Simulation summary

According to HSE06, CsSrSb (P4/nmm) has a cell parameter a of 5.724 Å, a unit-cell parameter c of 8.870 Å, a mass per unit volume of 3.911 g/cm^3, an average distance from each atom to its closest neighbor of 3.515 Å and an average distance between each Cs atom and its closest neighbour of 3.875 Å.

According to r2SCAN, As substituting for P in CaRh2P2 (I4/mmm) (10% As) has a cell parameter a of 4.028 Å, a unit-cell parameter c of 9.749 Å, an average distance from the dopant site to its 5 nearest neighbors of 2.463 Å and a ΔV_atom/V_atom of 1.513 %.

At the r2SCAN level, B at the C position (site 1 of 2) in ZrTi5C6 (C2/m) (1/18 substitution) shows a cell parameter a of 5.404 Å, a unit-cell parameter b of 9.354 Å, a unit-cell parameter c of 5.402 Å, an average distance from the dopant site to its 6 nearest neighbors of 2.251 Å and a ΔV_atom/V_atom of 0.653 %.

According to r2SCAN, Zn substituting for Cu in BaLaCuO4 (I4mm) (1 in 5) has a cell parameter a of 3.897 Å, a unit-cell parameter c of 13.02 Å, an average distance from the dopant site to its 6 nearest neighbors of 2.077 Å and a ΔV_atom/V_atom of 0.651 %.

At the r2SCAN level, Fe at the Pd position in Mg3Pd3In (R-3m) (1/12 substitution) shows a cell parameter a of 8.960 Å, a unit-cell parameter c of 5.487 Å, an average distance from the dopant site to its 8 nearest neighbors of 2.757 Å and a ΔV_atom/V_atom of 0.137 %.

At the r2SCAN level, Sn at the Al position (site 1 of 7) in GaAl7P7As (Cm) (1/14 substitution) shows a cell parameter a of 25.61 Å, a unit-cell parameter b of 3.909 Å, a unit-cell parameter c of 6.765 Å, an average distance from the dopant site to its 4 nearest neighbors of 2.551 Å and a ΔV_atom/V_atom of 1.331 %.

At the HSE06 level, Pb3SnSSe3 (Cm) shows a cell parameter a of 4.303 Å, a unit-cell parameter b of 7.476 Å, a unit-cell parameter c of 7.485 Å, a mass per unit volume of 7.366 g/cm^3, an average distance from each atom to its closest neighbor of 2.891 Å and a minimum interatomic distance of 2.701 Å.

According to r2SCAN, BeCdSe2 (Pmn21) has a cell parameter a of 3.919 Å, a unit-cell parameter b of 8.097 Å and a unit-cell parameter c of 5.617 Å.

At the r2SCAN level, Au substituting for Ni (5-fold site) in YNi3Si3 (I4/mmm) (1 in 12) shows a cell parameter a of 3.956 Å, a unit-cell parameter c of 24.91 Å, an average distance from the dopant site to its 5 nearest neighbors of 2.497 Å and a ΔV_atom/V_atom of 2.609 %.

According to r2SCAN, monoclinic barium bismuthate (C2/m) has a cell parameter a of 10.65 Å, a unit-cell parameter b of 6.156 Å, a unit-cell parameter c of 6.214 Å and a conventional unit cell angle β of 125.3 °. As measured, it has a = 4.354 Å (perovskite, pseudo-cubic cell parameter of monoclinic crystal, powder x-ray diffraction, on the paper's own axes).

According to r2SCAN, Ba at the La position in La2Ni2Au (Cmmm) (with 8.33% barium) has a cell parameter a of 3.988 Å, a unit-cell parameter b of 13.96 Å, a unit-cell parameter c of 3.897 Å, an average distance from the dopant site to its 10 nearest neighbors of 3.237 Å and a ΔV_atom/V_atom of 1.187 %.

At the r2SCAN level, Ag at the Mg position (site 1 of 2) in MgCdTe2 (R3m) (1/8 substitution) shows a cell parameter a of 4.590 Å, a unit-cell parameter c of 45.24 Å, an average distance from the dopant site to its 4 nearest neighbors of 2.804 Å and a ΔV_atom/V_atom of -0.397 %.

At the r2SCAN level, Ge10SiC (Cm) shows a cell parameter a of 14.39 Å, a unit-cell parameter b of 3.856 Å and a unit-cell parameter c of 9.251 Å.

At the HSE06+D3 level, CoAsO4 (C2/m) shows a cell parameter a of 10.38 Å, a unit-cell parameter b of 2.813 Å, a unit-cell parameter c of 4.826 Å, a mass per unit volume of 5.240 g/cm^3, an average distance from each atom to its closest neighbor of 1.837 Å and a conventional unit cell angle β of 117.1 °.

At the r2SCAN level, Cd at the Nb position in D022 niobium trialuminide (with 20% cadmium) shows a cell parameter a of 3.905 Å, a unit-cell parameter c of 8.475 Å, an average distance from the dopant site to its 12 nearest neighbors of 2.884 Å and a ΔV_atom/V_atom of 2.473 %.

According to r2SCAN, Pb5Cd2Se2Te5 (Cm) has a cell parameter a of 7.721 Å, a unit-cell parameter b of 4.452 Å and a unit-cell parameter c of 25.60 Å.

According to r2SCAN, Na at the Ge position (site 1 of 2) in Pt2Ge (P31m) (1/9 substitution) has a cell parameter a of 6.940 Å, a unit-cell parameter c of 3.397 Å, an average distance from the dopant site to its 9 nearest neighbors of 2.765 Å and a ΔV_atom/V_atom of 1.700 %.

At the r2SCAN level, Zr4IrPt (P4/mcc) shows a cell parameter a of 6.581 Å, a unit-cell parameter c of 5.610 Å, a mass per unit volume of 10.28 g/cm^3, an average distance from each atom to its closest neighbor of 2.798 Å and a minimum interatomic distance of 2.796 Å.

At the r2SCAN level, TiIn3 (I4/mmm) shows a cell parameter a of 4.185 Å and a unit-cell parameter c of 9.597 Å.

According to HSE06, Nb at the Ti position in BaTiS4 (C2/c) (1/8 substitution) has a cell parameter a of 7.024 Å, a unit-cell parameter b of 16.91 Å, a unit-cell parameter c of 5.682 Å, an average distance from the dopant site to its 6 nearest neighbors of 2.487 Å and a ΔV_atom/V_atom of 0.434 %.

At the r2SCAN level, Ti2TaZn6 (P6/mmm) shows a cell parameter a of 7.302 Å, a unit-cell parameter c of 2.911 Å, a mass per unit volume of 8.265 g/cm^3, an average distance from each atom to its closest neighbor of 2.559 Å and a minimum interatomic distance of 2.420 Å.

According to PBEsol, Si5CGe4 (Cm) has a cell parameter a of 19.66 Å, a unit-cell parameter b of 3.728 Å and a unit-cell parameter c of 5.305 Å.

At the r2SCAN level, SrNb5O8 (P4/m) shows a cell parameter a of 6.565 Å and a unit-cell parameter c of 4.105 Å.

At the HSE06+D3 level, PNF2 (Cmc2_1) (remark: doubtful: two programs disagree under rVV10) shows a cell parameter a of 8.505 Å and a unit-cell parameter b of 5.253 Å. Measurements on it find a = 8.69, b = 5.38, c = 4.86 Å (diffraction, on the paper's own axes).

According to r2SCAN, Ta substituting for Zr (15-fold site) in Zr5Ge3 (P63/mcm) (5% Ta) has a cell parameter a of 8.067 Å, a unit-cell parameter c of 5.600 Å, an average distance from the dopant site to its 15 nearest neighbors of 3.223 Å and a ΔV_atom/V_atom of -0.901 %.

At the r2SCAN level, Ca5Pd2 (P-1) shows a cell parameter a of 6.701 Å, a unit-cell parameter b of 7.656 Å and a unit-cell parameter c of 8.926 Å.

According to r2SCAN, Mg4PdAu2 (R-3m) has a cell parameter a of 4.526 Å, a unit-cell parameter c of 22.00 Å, a mass per unit volume of 7.627 g/cm^3, an average distance from each atom to its closest neighbor of 2.750 Å and a minimum interatomic distance of 2.741 Å.

According to r2SCAN, Ta at the Nb position in NbMoRuC (P-6m2) (1/8 substitution) has a cell parameter a of 3.025 Å, a unit-cell parameter c of 13.44 Å, an average distance from the dopant site to its 3 nearest neighbors of 2.154 Å and a ΔV_atom/V_atom of -0.022 %.

At the r2SCAN level, Ca at the La position in La2Cu2O5 (Pbam) (1/8 substitution) shows a cell parameter a of 5.443 Å, a unit-cell parameter b of 10.46 Å, a unit-cell parameter c of 3.869 Å, an average distance from the dopant site to its 10 nearest neighbors of 2.688 Å and a ΔV_atom/V_atom of -0.915 %.

At the r2SCAN level, Fr2PdSb (Amm2) shows a cell parameter a of 7.324 Å, a unit-cell parameter b of 12.09 Å, a unit-cell parameter c of 7.893 Å, a mass per unit volume of 6.410 g/cm^3, an average distance from each atom to its closest neighbor of 3.123 Å and an average distance between Sb and its 2 nearest neighbours of 2.569 Å.

According to r2SCAN, Co at the Pt position in SrPt2GaAl (I-4m2) (1/10 substitution) has a cell parameter a of 4.221 Å, a unit-cell parameter c of 11.03 Å, an average distance from the dopant site to its 5 nearest neighbors of 2.447 Å and a ΔV_atom/V_atom of -1.443 %.

According to r2SCAN, LaTaN2O (Fmmm) has a cell parameter a of 7.916 Å, a unit-cell parameter b of 8.032 Å, a unit-cell parameter c of 8.274 Å, a mass per unit volume of 9.190 g/cm^3, an average distance from each atom to its closest neighbor of 2.148 Å and an average distance between La and its 8 nearest neighbours of 2.689 Å.